LDA predicts that trigonal ordered GaP₀.₅As₀.₅ (#156) has an average volume per atom of 21.2 Å³/atom.
r²SCAN predicts that SnSi3CGe3 (Pm) (+1% biaxial strain in the (001) plane) has an average volume per atom of 20.2 Å³/atom.
LDA gives In2SeS (R3m) an average volume per atom of 26.1 Å³/atom.
GGA-PBEsol predicts that Ca2NF (P-3m1) has an average volume per atom of 15.4 Å³/atom.
GGA-PBE predicts that Si2GeSn (P3m1) (-0.8% uniaxial strain along [11-20]) has an average volume per atom of 24.9 Å³/atom.
GGA-PBE gives tetragonal dysprosium manganese iridium boride Dy₂MnIr₅B₂ (#127) an average volume per atom of 14.6 Å³/atom.
SevenNet-l3i5 (machine-learned potential) predicts that trigonal calcium manganese antimonide CaMn₂Sb₂ (#164) (external pressure of 6 GPa) has an average volume per atom of 20.7 Å³/atom.
SevenNet-0+D3(BJ) (machine-learned potential) predicts that monoclinic ordered Ga₁.₅Al₁.₅NP₂ (#8) has an average volume per atom of 17.3 Å³/atom.
SevenNet-l3i5 (machine-learned potential) predicts that InGaS2 (I222) has an average volume per atom of 23.9 Å³/atom.
GGA-PBEsol predicts that trigonal scandium indium gallium oxide ScInGa₂O₆ (#164) (biaxially strained by -1% in the (0001) plane) has an average volume per atom of 11.2 Å³/atom.
AM05 predicts that η-Cu2In (P63/mmc) (at 6 GPa) has an average volume per atom of 14.2 Å³/atom.
SevenNet-l3i5+D3(BJ) (machine-learned potential) gives orthorhombic barium hydride BaH₂ (#62) an average volume per atom of 18.1 Å³/atom. When it is measured, the volume is 18.54 Å³/atom (diffraction).